compound; space group; case; theory; remark; result; experiment
lead fluoride; R-3m, no. 166; S_{F}, under -3% of biaxial strain in the (111) plane, 1 in 16; GGA-PBEsol; -; "net spin moment of the cell 1 μB; largest spin moment on one atom 0.324 μB"; -
TaMoSe4; P-6m2, no. 187; In_{Mo}, 1 in 4; optB88-vdW; doubtful: it includes the strain energy of another functional's geometry; substitution energy 3.71 eV; -
CdScInO4; R3m, no. 160; (11-20) face, 8.7 Å film; SevenNet-l3i5 (machine-learned potential); -; surface energy 0.90 J/m²; -
Fe4Ni3; C2/m, no. 12; -; MACE-MPA-0 (machine-learned potential); -; "shear modulus (Hill average) 50.49 GPa; Young's modulus (Hill average) 138.9 GPa; Poisson's ratio (Hill average) 0.376; longitudinal speed of sound in a polycrystal 5.566 km/s; transverse speed of sound in a polycrystal 2.485 km/s; elastic Debye temperature 368.8 K"; -
SnGe2; Cm; -; LDA; -; density of states within about 0.4 eV of the Fermi level 0.098 states/eV per atom; -
GaAl2PAs2; P3m1, no. 156; S_{As} (next to 4 Al), 1 in 8; GGA-PBEsol; -; "lattice constant a 3.956 Å; lattice constant c 9.611 Å; mean distance from the doped site to its 4 nearest neighbours 2.432 Å; change in volume per atom -1.269 %"; -
α-Bi2Pd; C2/m; (110) surface, 8.2 Å film; GGA-PBE; -; "mean distance to the nearest neighbour 2.788 Å; distance between the film's outermost nuclei 7.107 Å; shortest distance between two atoms 2.740 Å"; -
beta-silicon nitride; P63/m, no. 176; (0001) face, 7.3 Å film; GGA-PBE; -; ionization energy 5.76 eV; -
ordered Sn0.5Ge0.25Si0.25; R3m, no. 160; neutral V_{Ge}, 28-atom cell, from the pure elements; PBE+D3(BJ); doubtful: it includes the strain energy of another functional's geometry; formation energy 1.32 eV; -
Al2InGaO6; R3, no. 146; neutral In_{Al} (site 1 of 2), 40-atom cell; GGA-PBEsol; -; "theoretical widest gap near the Fermi level 2.999 eV; theoretical gap between filled and empty levels 2.999 eV"; -
calcium titanate; R-3, no. 148; -; MACE-MPA-0+D3(BJ) (machine-learned potential); -; formation energy -3.35 eV per atom; CaTiO3 (β): formation enthalpy = -1660.6 kJ/mol, or -3.4423 eV/atom (298 K)
CsRbTiF6; P3m1, no. 156; (11-20) face, 6.0 Å film; PET-MAD-S 1.6+D3(BJ) (machine-learned potential); -; surface energy 0.43 J/m²; -
InGaSeTe; Cm, no. 8; -; r²SCAN+D3(BJ); -; electron effective mass 0.15 electron masses; -
Cd3HgZn4Se8; R3m, no. 160; neutral Cd_{i}, 32-atom cell; HSE06+D3(BJ)-ATM; -; "theoretical widest gap near the Fermi level 0.715 eV; theoretical gap between filled and empty levels 0.715 eV"; -
GeHfO4; P63mc, no. 186; neutral Ge_{Hf}, 36-atom cell, from the pure elements; r²SCAN; doubtful; formation energy 6.19 eV; -
Sr2TiRuO6; P4/mmm, no. 123; N_{O} (next to 2 Ru), 16.7% N; GGA-PBE; -; density of states within about 0.4 eV of the Fermi level 0.282 states/eV per atom; -
GeSi2O6; C2, no. 5; In_{Ge}, 1 in 4; GGA-PBEsol; -; "lattice constant a 8.915 Å; lattice constant b 4.918 Å; lattice constant c 5.562 Å; mean distance from the doped site to its 4 nearest neighbours 2.011 Å; change in volume per atom 3.551 %"; -
Cs2AgInBr3Cl3; Fmm2, no. 42; -; PET-OMat-S+D3(BJ) (machine-learned potential); doubtful: the cell and its end members may not have kept one structure; energy of mixing from Cs2AgInCl6 and Cs2AgInBr6 in the Fm-3m structure 5.326 meV/atom; -
hcp cobalt; P63/mmc, no. 194; -; GGA-PBEsol; -; magnetic moment 1.58 μB per atom; saturation moment per atom = 1.7 μB (bulk)
Sc3InAlN5; R3m, no. 160; Hg_{Al}, 1 in 4; r²SCAN; doubtful; net spin moment of the cell 1 μB; -
L10 FeNi; -; -; rSCAN; -; magnetic moment 1.72 μB per atom; Fe0.5Ni0.5 (alloy, Fm-3m): saturation moment per atom = 1.65 μB (magnetisation)
Cd2SnSe3; P-3m1, no. 164; neutral Sn_{i}, 24-atom cell, from the pure elements; r²SCAN; doubtful: it includes the strain energy of another functional's geometry; formation energy 3.05 eV; -
ordered GaSe0.5S0.5; P3m1, no. 156; Te_{S} (site 1 of 2), 1 in 8; PBE+D3(BJ); -; substitution energy 0.95 eV; -
MnFe3Co2Ni10; Pmm2, no. 25; far pair; GGA-PBEsol; -; "density of states within about 0.4 eV of the Fermi level 0.900 states/eV per atom; spin polarisation near the Fermi level -30.32 %; net spin moment of the cell 20.28 μB; largest spin moment on one atom 2.846 μB"; -
ScSn2; I41/amd, no. 141; -; rSCAN; -; density of states within about 0.4 eV of the Fermi level 0.460 states/eV per atom; -
In4TeSe2S; Pm; sheet, 2 layers; PBE0@PBE; -; theoretical smallest direct gap 2.295 eV; -
PtFe; R-3m, no. 166; (10-10) face, 6.3 Å film; GGA-PBE; -; work function 4.95 eV; -
ordered Al0.5In1.5S3; R3, no. 146; neutral H_{i}, 30-atom cell, from the pure elements; PBE+D4; doubtful: it includes the strain energy of another functional's geometry; formation energy 1.11 eV; -
Nb2CN; Imm2, no. 44; -; GGA-PBE; -; volume 11.2 Å³ per atom; -
W2Mo2S5Se3; Cm, no. 8; sheet, 2 layers; r²SCAN+D3(BJ); doubtful; electron affinity 3.75 eV; -
ordered Sc0.5Al0.5N; -; (110) film, about 8 Å thick ({100} on the underlying cubic axes); HSEsol; -; electron affinity 1.71 eV; -
indium arsenide; -; -; GGA-PBE; -; volume 30.1 Å³ per atom; volume = 27.79 Å³/atom (diffraction)